DFT results

anatase TiO2 [I41/amd] | DFT (PBEsol) | atomic volume 11 Å3/atom [observed: volume 11.36 Å³/atom (diffraction)]